Simulation summary

[r2SCAN+D3(BJ)] Zn4STe3 (P3m1): harmonic average of the effective mass of holes over crystal directions = 0.293 m₀
[DFT (PBEsol)] BaCaOTe (P63mc, #186): elastic modulus C13 = 32.64 GPa, elastic modulus C33 = 60.28 GPa, elastic modulus C44 = 22.91 GPa, Poisson's ratio (Hill) = 0.329, longitudinal acoustic velocity (polycrystalline average) = 3.700 km/s, polycrystalline shear wave velocity = 1.869 km/s
[AM05] LiAlSiSe4 (I-4, #82): average volume per atom = 24 Å³/atom
[r2SCAN meta-GGA] Ni6In2N (Fm-3m, #225): density = 9.231 g/cm3, mean nearest-neighbour (NN) spacing = 2.067 Å, lattice parameter a = 7.540 Å, average distance from the Ni site to its first coordination shell = 1.897 Å
[HSE06 hybrid DFT] AgPSe (Pnma): calculated E_g = 0.0 eV
[HSE06 hybrid DFT] Sn4RuP4 (P1): highest Gamma-point phonon wavenumber of the calculated cell = 373.5 1/cm
[MACE-MPA-0 (machine-learned potential)] CuAl2Ga3O8 (R3m, #160): average volume per atom = 10 Å³/atom
[DFT (PBEsol)] Hg3STeSe (Cc, #9): E_f = -0.2 eV per atom
[DFT-LDA] SiSn (P63mc), at 2 GPa: average volume per atom = 25 Å³/atom
[r2SCAN+D3(BJ)] montroydite (HgO) (Pnma) (remark: doubtful): mean nearest-neighbour (NN) spacing = 2.032 Å
[HSE06 hybrid DFT] delafossite CuGaO2: calculated E_g (direct) = 3.826 eV [lab value: CuGaO2 (Pna21): optical gap = 1.47 eV (at an unstated temperature, by diffuse reflectance, on a powder)]
[HSE06 hybrid DFT] LaPdSi (P-6m2, #187), +1.2% [1-100] uniaxial strain: min. optical phonon freq. at Γ (imag. as negative) = 100.7 1/cm
[PET-MAD-S 1.6 (machine-learned potential)] Y2AsTe (R-3m, #166): modulus of rigidity (Hill average) = 37.26 GPa, Young's modulus (Voigt–Reuss–Hill average) = 92.54 GPa, elastic modulus C11 = 108.7 GPa, elastic modulus C12 = 29.45 GPa, elastic modulus C13 = 41.25 GPa, elastic modulus C33 = 96.49 GPa
[r2SCAN meta-GGA] TiRhNi2 (I4/mmm, #139), external pressure of 4.5 GPa: calculated E_g = 0.0 eV
[r2SCAN meta-GGA] BaRuRhP2 (I-4m2, #119): DOS near E_F (about ±0.2 eV) = 0.331 states/eV per atom, polarization-averaged intraband plasma energy = 3.473 eV, basal-plane Drude plasma energy ħω_p = 3.982 eV, Drude plasma energy ħω_p along the c axis = 2.113 eV, ρ_0λ averaged over transport directions = 23.88 10⁻¹⁶ Ω m², (ρλ)_ab = 18.10 10⁻¹⁶ Ω m²
[DFT (PBEsol)] InGaO3 (R3c, #161), (0001) in-plane biaxial strain of +0.75%: strain energy = 1.495 meV/atom, average in-plane stress (σ_xx + σ_yy)/2 (tensile > 0) = 2.878 GPa